Simulation summary

1. trigonal NaSnAs (sodium tin arsenide) in P3m1: hybrid DFT (HSE06) calculated minimum direct band gap 1.146 eV [experimental value: NaSnAs (P63mc): smallest direct gap = 0.76 eV (powder, diffuse reflectance)]
2. rhombohedral Ge2 Pb2 Se1 Te3 in R-3m: hybrid DFT (HSE06) calculated minimum direct band gap 0.610 eV, hole effective mass mh* harmonically averaged over directions 0.086 m_e